First-principles data

Crystal, Space group, System, Functional, Result, lab value
hcp Fe, -, +3.6% shear strain between [11-20] and [1-100], HSE06, computed band gap 0.00 eV, "unstrained Fe (Im-3m): band gap 0 eV (a metal, no gap)"
Ga2MnO8Sb, Cmmm, at 20 GPa, v2-sregTM, magnetic moment 0.17 μB/atom, -